Relaxed structures from a DFT study of interstitial N in AlP (F-43m)

They can include metastable forms and reference structures, such as a clean host or a free molecule. Learned potentials proposed many of the starting structures, and made any amorphous part.

A periodic cell (Al27NP27, charge +1), relaxed in r2SCAN with forces of up to 0.21 eV/Å left:
55
Lattice="-8.2175 0 8.2175 0 8.2175 8.2175 -8.2175 8.2175 0" pbc="T T T"
Al -8.052 8.064 0.165
Al -5.71 7.739 2.506
Al -2.773 5.406 2.718
P -4.123 4.052 4.091
P -6.956 6.657 4.126
P -9.558 9.594 4.072
Al -5.636 10.967 5.348
Al -5.495 5.404 5.443
Al -8.248 8.159 5.433
Al -0.061 5.56 5.508
Al -10.967 10.909 5.463
Al -2.435 7.98 5.783
P -6.879 4.109 6.838
P -9.633 6.812 6.799
P -4.172 6.88 6.786
P -6.899 9.571 6.775
P -9.63 12.339 6.804
P -12.358 9.593 6.871
Al -5.492 13.538 8.11
Al -5.336 2.95 8.172
Al -8.24 5.499 8.192
Al -2.709 5.559 8.157
Al -11 8.159 8.183
Al -5.517 8.263 8.183
Al -8.272 10.931 8.162
Al -2.739 10.909 8.215
P -12.31 6.659 9.475
P -6.892 6.901 9.542
P -9.66 9.57 9.534
P -6.887 12.257 9.547
P -12.284 12.548 9.542
P -9.594 4.11 9.554
N -15.062 8.638 9.594
P -4.119 9.563 9.567
P -9.596 15.026 9.603
P -14.631 10.186 10.016
Al -11.086 10.966 10.798
Al -5.492 5.61 10.943
Al -2.725 8.218 10.937
Al -8.251 8.263 10.917
Al -5.504 10.918 10.929
Al -8.323 13.537 10.943
Al -8.258 2.952 11.092
P -13.042 9.814 11.607
P -9.649 6.881 12.261
P -6.866 9.564 12.314
P -9.696 12.171 12.317
P -12.311 15.11 12.34
P -15.111 12.549 12.368
Al -5.497 8.218 13.708
Al -8.219 10.907 13.694
Al -10.995 13.634 13.656
P -12.335 12.172 14.955
P -15.049 15.027 15.055
P -9.435 9.536 15.218
